| compound | symmetry | functional | volume [Å³ per atom] | measured |
|---|---|---|---|---|
| triclinic C22H26Br2N2O2 | P-1 | r2SCAN+rVV10 | 9.3 | - |
| tetragonal Sr10TiRu4O20 | I4/mmm | r²SCAN | 13.7 | - |
| LaYSbTe | R3m | r2SCAN+rVV10 | 31.7 | - |
| monoclinic Tl3Cd2PaSe6 | C2/m | r2SCAN+rVV10 | 27.4 | - |
| monoclinic Tl2CeGeSe4 | P2/m | r2SCAN+rVV10 | 28.1 | - |
| RbCoBr4 | I41/amd | r2SCAN+U+rVV10 | 38.3 | - |
| β-TiFeH | Pmma | r²SCAN | 9.8 | - |
| Mn12O7F17 | P1 | r2SCAN+U | 11.6 | - |
| monoclinic Ba3LaAu4 | Pm | r²SCAN | 31.7 | - |
| rhombohedral FrTlCl3 | R-3 | r2SCAN+rVV10 | 34.0 | - |
| Sc5Bi3 | P63/mcm | r²SCAN | 24.3 | - |
| hexagonal DyMn6Ge6 | P6/mmm | r²SCAN | 14.5 | volume 14.85 Å³/atom (diffraction) |
| monoclinic Na2La(CO3)(PO4) | P2_1/m | r²SCAN | 14.5 | - |
| orthorhombic TiRuSi | Ima2 | r²SCAN | 14.1 | volume 14.16 Å³/atom (diffraction) |
| orthorhombic VCr2Ga | Ama2 | r²SCAN | 14.1 | - |
| tetragonal YbCu4Ga8 | I4/mmm | r²SCAN | 15.2 | volume 14.84 Å³/atom (296 K, diffraction) |
| monoclinic Rb2LaNpS4 | P2/m | r2SCAN+rVV10 | 29.5 | - |
| orthorhombic LaCoGa2 | Cmcm | r²SCAN | 18.7 | - |
| trigonal K3Ag2VCl9 | P-3m1 | r2SCAN+U+rVV10 | 25.4 | - |
| rhombohedral In8SnBi6 | R-3 | r2SCAN+rVV10 | 31.3 | - |
| triclinic Ca2ZrTiSi2O10 | P-1 | r²SCAN | 12.1 | - |
| monoclinic Co7Sn8 | P2/m | r²SCAN | 17.1 | - |
| Sc4Sb3 | I-43d | r²SCAN | 23.6 | - |
| triclinic HgTiCl3 | P-1 | r2SCAN+U+rVV10 | 28.8 | - |